Simulation summary

matlockite-type BaFI (P4/nmm), +0.8% uniaxial strain along [100] / PBE+D3 / electron effective mass m*: 0.46 m_0
HfSTe, nanosheet / PBE / unit-cell parameter a: 3.799 angstrom / average distance from each atom to its closest neighbor: 2.665 angstrom / geometric thickness (center to center of the outermost atoms): 3.196 angstrom / shortest Hf–neighbor distance in the first coordination shell: 2.545 angstrom / first-shell Hf bond distance (max.): 2.545 angstrom
tetragonal SrPbRu₂O₆ (I4̄2m), -0.5% isotropic strain within the (110) plane / MACE-MPA-0 (machine-learned potential) / energy difference ΔE with respect to the unstrained lattice: 0.446 meV/atom / avg. in-plane stress (+ = tension): -1.131 GPa
tetragonal YGa₂AlN₄ (I4̄m2) / LDA (remark: doubtful: it includes the strain energy of another functional's geometry) / heat of formation: -0.92 eV per atom
orthorhombic AuAg₉In₂ (Cmmm), uniaxial strain ε = +1.6% along [100] / r²SCAN+rVV10 / computed energy gap: 0.00 eV
cubic Al₄Sb₃P (P4̄3m) / PBEsol / bulk modulus B: 60 GPa
rhombohedral Sr₅Al₉ (R3̄m), -1% isotropic strain within the (0001) plane / PET-OMAD-S (machine-learned potential) / volume per atom: 24.1 Å3/atom [observed: unstrained Sr5Al9 (R-3m): volume 25.47 Å³/atom (diffraction)]
monoclinic InGaN₂ (Cm), uniaxial strain ∥ [100]: +3%, transverse dimensions constant / HSE06@PBE / computed energy gap: 1.05 eV [observed: In0.5Ga0.5N (alloy, wurtzite, P63mc): band gap 1.75 eV (film, 295 K, optical absorption)]
orthorhombic VPF (Cmmm) / PBEsol (remark: not the ground state) / electronic density of states near the Fermi level (within about 0.2 eV): 0.547 states/eV per atom / spin polarization near E_F: 61.45 % / largest on-site spin moment: 1.994 Bohr magnetons
rhombohedral Hf₂CSi (R3̄m) / LAK / volume per atom: 15.7 Å3/atom
rocksalt silver monochloride / CHGNet 0.3.0 (machine-learned potential) / volume per atom: 22.1 Å3/atom [observed: volume 21.33 Å³/atom (diffraction)]
tetragonal Zr₂CN (P4/mmm), +3% biaxial strain in (100), no Poisson relaxation / PBEsol / average distance from each atom to its closest neighbor: 2.340 angstrom / shortest C–neighbor distance in the first coordination shell: 2.340 angstrom / first-shell C bond distance (max.): 2.375 angstrom
rhombohedral In₄NPSb₂ (R3m) / PBEsol / volume per atom: 26.9 Å3/atom
corundum-type In2O3 (R-3c), +1.5% shear strain between [1-100] and [0001] / r²SCAN+D3(BJ) / computed min. direct gap: 1.879 eV [observed: unstrained In2O3 (Ia-3): band gap 2.6 eV]
rhombohedral PtAgCu₃ (R3m) / MACE-MPA-0 (machine-learned potential) / G_H: 50.37 GPa / VRH-averaged elastic modulus E: 134.9 GPa / stiffness matrix element C11: 236.6 GPa / stiffness matrix element C12: 111.5 GPa / stiffness matrix element C13: 87.88 GPa / stiffness matrix element C33: 218.5 GPa
2H-gold / EAM (force field) / volume per atom: 16.8 Å3/atom [observed: volume 17.77 Å³/atom (diffraction)]